formula	space group	system	method	cell volume per atom [A^3/atom]	expt.
Al2 Ga4 N3 P3	P3m1, no. 156	at 6 GPa	SevenNet-l3i5 (machine-learned potential)	14.9	-
O4 Si1 Sn1	I4_1md, no. 109	+1.2% biaxial strain in the (001) plane	MACE-MPA-0 (machine-learned potential)	10.5	-
S4 Si1 Sn1	C2, no. 5	-	GGA-PBEsol	26.7	-
Ba2 In1 O6 Ta1	P4/mmm, no. 123	-0.5% biaxial strain in the (110) plane	GGA-PBEsol	14.1	-
Y2O3	R-3c	-2.4% biaxial strain in the (11-20) plane	WC	13.9	unstrained Y2O3 (Ia-3): volume 14.87 Å³/atom (diffraction)
Ba4 Hf3 S12 Zr1	P-1, no. 2	-	PET-OMat-S+D3(BJ) (machine-learned potential)	24.3	-
Pt8GeSi7	Pm	-	GGA-PBEsol	15.1	-
Cr2 Sb1 Te1	P-6m2, no. 187	+1.2% biaxial strain in the (0001) plane	r²SCAN+rVV10	22.4	-